Calculated properties

According to Stillinger-Weber (force field), Cd5S2SeTe2 (No. 119) has a C44 of 32.26 GPa, a Voigt-Reuss-Hill Poisson ratio ν_VRH of 0.271, a longitudinal sound velocity v_l (polycrystalline) of 3.936 km/s, a polycrystalline transverse sound velocity of 2.207 km/s and a Θ_D (elastic) of 238.5 K. According to DFT-r2SCAN, Au (No. 225) has a C44 of 29.86 GPa. In the lab, Au (Fm-3m) shows a C44 of 42 GPa (cubic, single crystal, 296.5 K). According to PET-OMat-S (machine-learned potential), RhPt3Al6 (P3m1) has a C44 of 72.78 GPa. At the PET-OMAD-S (machine-learned potential) level, InGa2SbAs2 (No. 156) shows a C44 of 24.90 GPa, a Voigt-Reuss-Hill Poisson ratio ν_VRH of 0.279, a hardness (Vickers, empirical estimate) of 4.227 GPa, a longitudinal sound velocity v_l (polycrystalline) of 4.079 km/s, a polycrystalline transverse sound velocity of 2.259 km/s and a Θ_D (elastic) of 251.2 K. According to EAM (force field), PtNiCu6 (No. 123) has a C44 of 90.54 GPa, a Voigt-Reuss-Hill Poisson ratio ν_VRH of 0.322, a longitudinal sound velocity v_l (polycrystalline) of 4.469 km/s, a polycrystalline transverse sound velocity of 2.290 km/s and a Θ_D (elastic) of 337.1 K. According to PET-MAD-S 1.6 (machine-learned potential), hexagonal H4NF has a C44 of 4.44 GPa, a Voigt-Reuss-Hill Poisson ratio ν_VRH of 0.423, a longitudinal sound velocity v_l (polycrystalline) of 6.178 km/s, a polycrystalline transverse sound velocity of 2.255 km/s and a Θ_D (elastic) of 353.4 K. According to PET-OMAD-S (machine-learned potential), WSiAs (No. 129) has a C44 of 102.1 GPa, a Voigt-Reuss-Hill Poisson ratio ν_VRH of 0.315, a longitudinal sound velocity v_l (polycrystalline) of 5.150 km/s, a polycrystalline transverse sound velocity of 2.678 km/s and a Θ_D (elastic) of 360.7 K. According to SevenNet-l3i5 (machine-learned potential), Ag2TaNbO6 (No. 148) has a C44 of 59.34 GPa, a Voigt-Reuss-Hill Poisson ratio ν_VRH of 0.339, a longitudinal sound velocity v_l (polycrystalline) of 5.658 km/s, a polycrystalline transverse sound velocity of 2.790 km/s and a Θ_D (elastic) of 401.1 K. At the MACE-MPA-0+D3(BJ) (machine-learned potential) level, MgZnSn2O6 (No. 146) shows a C44 of 51.55 GPa, a Voigt-Reuss-Hill Poisson ratio ν_VRH of 0.323, a longitudinal sound velocity v_l (polycrystalline) of 6.333 km/s, a polycrystalline transverse sound velocity of 3.241 km/s and a Θ_D (elastic) of 478.2 K. According to PET-OMat-S (machine-learned potential), FePtNi (P3m1) has a C44 of 68.60 GPa, a Voigt-Reuss-Hill Poisson ratio ν_VRH of 0.311, a longitudinal sound velocity v_l (polycrystalline) of 4.834 km/s, a polycrystalline transverse sound velocity of 2.534 km/s and a Θ_D (elastic) of 358.4 K. According to DFT (LDA), trigonal Te has a C44 of 52.99 GPa, a Voigt-Reuss-Hill Poisson ratio ν_VRH of 0.243, a longitudinal sound velocity v_l (polycrystalline) of 3.424 km/s, a polycrystalline transverse sound velocity of 1.994 km/s and a Θ_D (elastic) of 209.6 K. Measurements on Te (P3121) find a C44 of 31.3 GPa (single crystal, 295 K, sound velocity), a Poisson's ratio of 0.33 (hexagonal), a longitudinal speed of sound of 2610 m/s, or 2.61 km/s (hexagonal, 293 K), a transverse speed of sound of 1.41 km/s (polycrystal, 98% dense, ultrasonic pulse-echo) and a Debye temperature of 153 K (low-temperature value). According to PET-OMat-S (machine-learned potential), Mn2ZnCoGe2 (No. 187) has a C44 of 24.73 GPa. At the PET-OMat-S (machine-learned potential) level, Ga2AlN3 (No. 156) shows a C44 of 97.88 GPa. According to DFT-PBE, HgZnSe2 (P3m1) (remark: doubtful) has a C44 of 15.83 GPa, a Voigt-Reuss-Hill Poisson ratio ν_VRH of 0.337, a longitudinal sound velocity v_l (polycrystalline) of 3.288 km/s, a polycrystalline transverse sound velocity of 1.628 km/s and a Θ_D (elastic) of 181.2 K. According to optB88-vdW, Cu (No. 225) has a C44 of 72.49 GPa. Experiment gives it a C44 of 75.4 GPa (at room temperature, by averaging published measurements, on single crystals). At the SevenNet-0 (machine-learned potential) level, NbCuCo2 (P4/mmm) (remark: doubtful: it relaxed to a cell whose proportions differ from the given one's by over 8%) shows a C44 of 38.02 GPa, a Voigt-Reuss-Hill Poisson ratio ν_VRH of 0.399, a longitudinal sound velocity v_l (polycrystalline) of 5.185 km/s, a polycrystalline transverse sound velocity of 2.128 km/s and a Θ_D (elastic) of 309.0 K. At the DFT-PBEsol level, ScGaO3 (P63cm) shows a C44 of 110.9 GPa, a Voigt-Reuss-Hill Poisson ratio ν_VRH of 0.302, a longitudinal sound velocity v_l (polycrystalline) of 7.832 km/s, a polycrystalline transverse sound velocity of 4.168 km/s and a Θ_D (elastic) of 626.8 K. According to DFT-PBEsol, NbFeSb (F-43m) has a C44 of 71.03 GPa, a Voigt-Reuss-Hill Poisson ratio ν_VRH of 0.295, a longitudinal sound velocity v_l (polycrystalline) of 5.843 km/s, a polycrystalline transverse sound velocity of 3.148 km/s and a Θ_D (elastic) of 406.8 K. Measurements on it find a Debye temperature of 375 K (polycrystal, calorimetric, C/T vs T² fit below 11 K). At the PET-OMat-S (machine-learned potential) level, NiCu3Al (No. 160) shows a C44 of 51.16 GPa, a Voigt-Reuss-Hill Poisson ratio ν_VRH of 0.336, a longitudinal sound velocity v_l (polycrystalline) of 5.282 km/s, a polycrystalline transverse sound velocity of 2.623 km/s and a Θ_D (elastic) of 380.7 K. According to SevenNet-0 (machine-learned potential), Zn2PBr (P-6m2) has a C44 of 24.74 GPa, a Voigt-Reuss-Hill Poisson ratio ν_VRH of 0.360, a longitudinal sound velocity v_l (polycrystalline) of 4.159 km/s, a polycrystalline transverse sound velocity of 1.948 km/s and a Θ_D (elastic) of 230.5 K. At the PET-MAD-S 1.6 (machine-learned potential) level, HfTa2NbC4 (No. 139) shows a C44 of 113.1 GPa. At the GFN1-xTB (tight binding) level, ordered InP0.5As0.5 (No. 115) shows a C44 of 23.71 GPa, a Voigt-Reuss-Hill Poisson ratio ν_VRH of 0.358, a hardness (Vickers, empirical estimate) of 2.853 GPa, a longitudinal sound velocity v_l (polycrystalline) of 4.089 km/s, a polycrystalline transverse sound velocity of 1.922 km/s and a Θ_D (elastic) of 214.1 K. According to DFT-PBE, LuNiP (No. 216) has a C44 of 41.81 GPa, a Voigt-Reuss-Hill Poisson ratio ν_VRH of 0.319, a longitudinal sound velocity v_l (polycrystalline) of 4.576 km/s, a polycrystalline transverse sound velocity of 2.358 km/s and a Θ_D (elastic) of 306.4 K. At the PBE+D3 level, LiCaGaAs2 (No. 156) (remark: doubtful) shows a C44 of 33.56 GPa, a Voigt-Reuss-Hill Poisson ratio ν_VRH of 0.229, a longitudinal sound velocity v_l (polycrystalline) of 4.733 km/s, a polycrystalline transverse sound velocity of 2.805 km/s and a Θ_D (elastic) of 334.8 K. According to MACE-MPA-0 (machine-learned potential), Sr2TiMoS6 (No. 87) has a C44 of 21.83 GPa, a Voigt-Reuss-Hill Poisson ratio ν_VRH of 0.333, a longitudinal sound velocity v_l (polycrystalline) of 5.240 km/s, a polycrystalline transverse sound velocity of 2.624 km/s and a Θ_D (elastic) of 314.8 K. At the SevenNet-l3i5 (machine-learned potential) level, NaAg2AsS4 (I-42m) shows a C44 of 13.46 GPa. At the PET-OMat-S (machine-learned potential) level, Ta5C6 (No. 193) shows a C44 of 127.3 GPa. According to MACE-MPA-0 (machine-learned potential), RbSn2N3O12 (No. 148) has a C44 of 55.26 GPa, a Voigt-Reuss-Hill Poisson ratio ν_VRH of 0.244, a longitudinal sound velocity v_l (polycrystalline) of 5.823 km/s, a polycrystalline transverse sound velocity of 3.387 km/s and a Θ_D (elastic) of 489.8 K. According to PET-OMAD-S (machine-learned potential), In4GaAlAs6 (P3m1) has a C44 of 23.55 GPa, a Voigt-Reuss-Hill Poisson ratio ν_VRH of 0.291, a hardness (Vickers, empirical estimate) of 4.117 GPa, a longitudinal sound velocity v_l (polycrystalline) of 4.191 km/s, a polycrystalline transverse sound velocity of 2.275 km/s and a Θ_D (elastic) of 253.8 K. According to DFT (LDA), ordered Si0.5Ge0.5 (No. 164) has a C44 of 43.92 GPa. According to PET-OMat-S (machine-learned potential), SrZrNi10 (No. 191) has a C44 of 68.03 GPa. At the RPBE level, Pd (Fm-3m) shows a C44 of 56.98 GPa, a Voigt-Reuss-Hill Poisson ratio ν_VRH of 0.380, a longitudinal sound velocity v_l (polycrystalline) of 4.219 km/s, a polycrystalline transverse sound velocity of 1.858 km/s and a Θ_D (elastic) of 249.0 K. In experiments on Pd (Fm-3m), the C44 is 71.7 GPa (single crystal), the Poisson's ratio is 0.39 (fcc, 298 K, annealed), the longitudinal speed of sound is 4540 m/s, or 4.54 km/s (fcc, 293 K), the transverse speed of sound is 1900 m/s (fcc) and the Debye temperature is 275 K.